Calculated properties

At the a learned potential (on structures that it relaxed and DFT didn't) level, LiCrSiO4 (Pnma) (ion: Cu, by: interstitial, directions: 1) shows a ML-potential diffusion barrier for interstitial copper along the most favourable path of 2.26 eV.
According to r2SCAN meta-GGA, Nb<sub>11</sub>Ba<sub>4</sub>RbO<sub>22</sub> (P4/mmm, No. 123) has a cohesive energy E<sub>c</sub> of 6.55 eV/atom and a DOS(E<sub>F</sub>) of 0.149 per eV per atom.
According to r2SCAN meta-GGA, Ni<sub>4</sub>ZnO<sub>6</sub> (Cmcm, No. 63) has an atomic volume of 9.1 Å³/atom.
According to r2SCAN+rVV10, Ru<sub>6</sub>Sr<sub>2</sub>NaKAs<sub>6</sub> (P4mm, No. 99) has a density ρ of 6.63 g/cc, a cohesive energy E<sub>c</sub> of 4.67 eV/atom and a DOS(E<sub>F</sub>) of 0.308 per eV per atom.
At the r2SCAN meta-GGA level, Sr<sub>2</sub>RbNF<sub>2</sub> (P-3m1, No. 164) shows a clamped-ion permittivity ε<sub>∞</sub> computed with the r2SCAN functional of 3.48.
At the r2SCAN+U level, a Ni<sub>3</sub>BaO<sub>7</sub>(11-20) slab (R-3, No. 148) (no spin) shows a surface energy per unit area of 1.45 J m⁻².
According to r2SCAN meta-GGA, Mn2Pd9Br (P-4m2) (remark: the magnetic order is undecided) has a net spin moment of 0.00 Bohr magnetons per atom.
At the DD-RSH-CAM level, Be3B2N4 (P63mc) shows a theoretical DD-RSH-CAM E<sub>g</sub>(min. direct) − E<sub>g</sub>(fundamental) of 1.75 eV.
At the HSE06 hybrid DFT level, Y<sub>2</sub>O<sub>3</sub> (R-3c, No. 167) shows a net spin moment of 0.00 Bohr magnetons per atom.
At the DFT (PBEsol) level, Ta<sub>2</sub>Zr (I4/mmm, No. 139) shows an atomic volume of 19.1 Å³/atom.
At the r2SCAN meta-GGA level, NiY<sub>3</sub>Sb<sub>3</sub> (P-3m1, No. 164) shows a formation enthalpy of -1.16 eV/atom.
At the r2SCAN+rVV10 level, FeW<sub>4</sub>N<sub>70</sub>F (P1, No. 1) shows a density ρ of 2.74 g/cc, an E<sub>hull</sub> (compound itself excluded from the hull) of 660 meV atom⁻¹ and a cohesive energy E<sub>c</sub> of 4.45 eV/atom.
At the r2SCAN meta-GGA level, Fe<sub>11</sub>YSi (Imm2, No. 44) shows a G of 70 GPa and a Young's modulus E of 178 GPa.
At the the study of doping limits (r2SCAN, against HSE06's band edges) level, LiP<sub>3</sub>H<sub>2</sub> (Cc, No. 9) shows a lowest Fermi level attainable by p-type doping, referenced to the VBM of 0.72 eV, a depth of the n-type pinning level below the bottom of the conduction band of 0.60 eV and a lower of the n-type and p-type doping limits of 0.60 eV.
At the r2SCAN+D4 level, a Bi<sub>3</sub>SBr<sub>7</sub>(10-12) slab (P3m1, No. 156) shows a surface energy per unit area of 0.18 J m⁻².
According to r2SCAN+rVV10, Bi<sub>4</sub>TeS<sub>5</sub> (P2/m, No. 10) has an atomic volume of 27.6 Å³/atom.
As measured, Si (Fd-3m) has a shear modulus of 64 GPa (300 K) and a Young's modulus of 160 GPa (roughly). According to r2SCAN meta-GGA, open-framework Si (Si24) has a G of 52 GPa and a Young's modulus E of 130 GPa.
At the r2SCAN meta-GGA level, a (112) slab of NdNi₂Si₂ (I4/mmm) (ISPIN = 1) shows a vacuum work function of 4.06 eV.
At the r2SCAN meta-GGA level, SrGe (P212121) shows a G of 23 GPa and a Young's modulus E of 57 GPa.
At the r2SCAN meta-GGA level, ZnCdHg<sub>2</sub>S<sub>4</sub> (P2, No. 3) shows a Young's modulus E of 51 GPa.
According to derived from HSE06, and from the study of self-trapping (r2SCAN, with the carrier's self-interaction removed), with any spin-orbit correction, CdNa<sub>2</sub>SiS<sub>4</sub> (I-42m, No. 121) has a theoretical conduction band minimum relative to the small hole polaron level, with any spin-orbit correction to E<sub>g</sub> of 2.25 eV.
At the r2SCAN+rVV10 level, a double perovskite MoMgBa<sub>2</sub>O<sub>6</sub>(210) slab shows a surface energy per unit area of 1.40 J m⁻².
According to r2SCAN meta-GGA, ThCa<sub>2</sub>O<sub>3</sub> (P6<sub>3</sub>/mmc, No. 194) has a B<sub>0</sub> of 124 GPa.
At the G0W0 with spin-orbit coupling level, NbRbSe<sub>2</sub> (P6<sub>3</sub>/mmc, No. 194) shows a theoretical band gap of 1.03 eV.
Experiment gives HfCs2I6 (Fm-3m) a volume of 43.46 Å³/atom (diffraction). According to HSE06+D3, vacancy-ordered double perovskite HfCs<sub>2</sub>I<sub>6</sub> has an atomic volume of 41.4 Å³/atom.
According to r2SCAN meta-GGA, NiFeSi<sub>2</sub> (P2<sub>1</sub>, No. 4) (remark: the magnetic order is undecided) has a net spin moment of 0.00 Bohr magnetons per atom.
At the DD-RSH-CAM with spin-orbit coupling level, SiTeS (P2<sub>1</sub>/c, No. 14) shows a theoretical DD-RSH-CAM E<sub>g</sub>(min. direct) − E<sub>g</sub>(fundamental) of 0.11 eV.
According to r2SCAN meta-GGA, Al<sub>3</sub>BC (P6<sub>3</sub>cm, No. 185) (elements: metals) has a formation energy E<sub>f</sub> of the most favorable swap defect between two different elements of 5.37 eV.
At the r2SCAN meta-GGA level, a HfMgAs<sub>2</sub>(0001) slab (P3m1, No. 156) shows a surface energy per unit area of 0.90 J m⁻².
According to r2SCAN meta-GGA, ScGeTe (P4/nmm, No. 129) has a B<sub>0</sub> of 66 GPa.
At the r2SCAN meta-GGA level, the (0001) surface of Ba3Si6O12N2 (P-3) (remark: may be polar) shows a surface energy per unit area of 1.34 J m⁻².
At the r2SCAN+rVV10 level, InBiSe<sub>2</sub> (P2<sub>1</sub>/m, No. 11) (orbitals: Bi In Se) shows a theoretical electronic band gap of an unsupported layer of 0.81 eV.